DFT results

We ran HSE12 on Hg₃ZnTe₄ (mercury zinc telluride) (Amm2) (at 4 GPa) and found that its calculated bandgap is 0.91 eV.

We ran PET-MAD-S 1.6 (machine-learned potential) on AuAlTe₂ (gold aluminum telluride) (I4̄2d) (remark: without LO-TO splitting) and found that its ω_max(Γ) is 308 cm⁻¹.

We ran rVV10 on SnHf₂SSe₅ (P3m1) (+0.8% uniaxial strain along [11-20]) and found that its lowest zone-center optical phonon frequency (negative if imaginary) is 17.13 cm⁻¹.

We ran DFT (r2SCAN) on CsRb₂MgBr₅ (cesium rubidium magnesium bromide) (Immm) (+1.5% biaxial strain in the (100) plane) and found that its static k value is 7.0.

When Ag₂InGaO₄ (silver indium gallium oxide) (Pnnm) is calculated with DFT (r2SCAN), the electron band mass is 0.32 m_e.

We ran PET-OMat-S (machine-learned potential) on In₇P₄As₂Sb (R3m) and found that its elastic tensor component C44 is 24.07 GPa, its Poisson's ratio from the Hill-averaged bulk and shear moduli is 0.274, its empirical Vickers hardness estimate is 4.014 GPa, its longitudinal wave speed cL in a polycrystal is 4.152 km/s, its aggregate shear-wave velocity VS is 2.315 km/s and its elastic Debye temperature θD is 250.7 K.

Experimentally, Ta (Im-3m) has a volume of 18.06 Å³/atom (diffraction). When body-centered cubic Ta is calculated with DFT (r2SCAN), the mean atomic volume is 18.0 Å³/atom.

When SrZnInAl2 (Imm2) (on the lattice of SrZnInGa2) is calculated with rSCAN, the electronic density of states near the Fermi level (within about 0.2 eV) is 0.255 states/eV per atom.

When Zr₄CdGa intermetallic (I422) is calculated with hybrid DFT (HSE06) (remark: without LO-TO splitting), the ω_max(Γ) is 267 cm⁻¹.

When CaSb₂SnO₆ (R3) (+2.25% shear strain between [1-100] and [0001]) is calculated with HSE06+BSE, the Eb (lowest direct exciton) is 0.556 eV and the real part of the complex refractive index at 589 nm with excitonic effects is 2.283.

We ran hybrid DFT (HSE06) on Pb3Sc4O9 (R-3) and found that its lowest zone-center optical phonon frequency (negative if imaginary) is -128.0 cm⁻¹.

When Sc₂Ag₃ intermetallic (I4/mmm) is calculated with PET-OMat-S (machine-learned potential), the mean atomic volume is 19.6 Å³/atom.

We ran DFT (r2SCAN) on VP (vanadium phosphide) (I4₁md) (remark: without LO-TO splitting) and found that its ω_max(Γ) is 408 cm⁻¹.

When Ti₃PtSe₈ (titanium platinum selenide) (P3̄m1) is calculated with BEEF-vdW (remark: doubtful: it relaxed to a cell whose proportions differ from the given one's by over 8%), the heat of formation is -0.90 eV atom⁻¹.

We ran mBEEF on WGa (Cmcm) and found that its electronic density of states near the Fermi level (within about 0.2 eV) is 0.609 states/eV per atom and its ⟨vF⟩ is 5.069 10⁵ m/s.

We ran DFT-PBEsol on AuZn₂AlTe₄ (gold zinc aluminum telluride) (I4̄2m) and found that its electron band mass is 0.06 m_e.